formula	space group	case	functional	remark	result	observed
ZrPt2Se6 (zirconium platinum selenide)	P-31m, no. 162	-	r²SCAN+D3(BJ)	-	atomic volume 23.9 Å^3/atom	-
intermetallic PdAgSn6	P-1, no. 2	-	HSE06	-	average DOS within approximately ±0.2 eV of the Fermi level 0.363 states/eV per atom	-
ordered Sr2InZn3Sn1.5Ge2.5	Fmm2, no. 42	-	r²SCAN+rVV10	-	atomic volume 22.8 Å^3/atom	-
CH4	I-43m, no. 217	under 1.5 GPa	r²SCAN+D3(BJ)	-	electron band mass 0.62 m0	-
Au5Al	Pmmn	-	MACE-MPA-0 (machine-learned potential)	-	formation enthalpy -0.16 eV atom⁻¹	-
Mn2CuCd	F-43m	-	PBEsol	-	magnetic moment per atom 0.04 μB per atom	-
CsCl-type AsNp	-	-	r2SCAN	-	atomic volume 23.0 Å^3/atom	AsNp (Fm-3m): volume 24.67 Å³/atom (diffraction)
C4S6	P21/c	at 3 GPa	HSE06+D3(BJ)	-	calculated direct gap Eg,dir 1.913 eV	-
GaSb3Te4Y8	R-3m, no. 166	-	r2SCAN	-	atomic volume 29.4 Å^3/atom	-
P4SeY5	R-3m, no. 166	-	HSE06	-	formation enthalpy -1.95 eV atom⁻¹	-
SnTe2 (tin telluride)	Fd-3m, no. 227	-	PBEsol	-	average DOS within approximately ±0.4 eV of the Fermi level 0.678 states/eV per atom	-
intermetallic VFeCoAg	Pmmm, no. 47	-	r2SCAN	doubtful: it relaxed to a cell whose proportions differ from the given one's by over 8%	calculated Eg 0.00 eV	-
GaAlAs2	C2/m	on the lattice of GaAlP2	r2SCAN	-	calculated Eg 0.29 eV	-
Co2Hf2InIr2Sn	P-4m2, no. 115	-	PET-OMat-S (machine-learned potential)	-	atomic volume 16.5 Å^3/atom	-
ordered Hf0.5Zr0.5Ta2MoC3	Pm, no. 6	under biaxial strain of +1.5% in the (010) plane	HSE12s	-	average DOS within approximately ±0.4 eV of the Fermi level 0.190 states/eV per atom	-
intermetallic IrCo3	Pm-3m, no. 221	-	r²SCAN+rVV10	-	average band velocity magnitude at EF 4.011 10⁵ m/s; maximum local spin moment 2.072 μB	-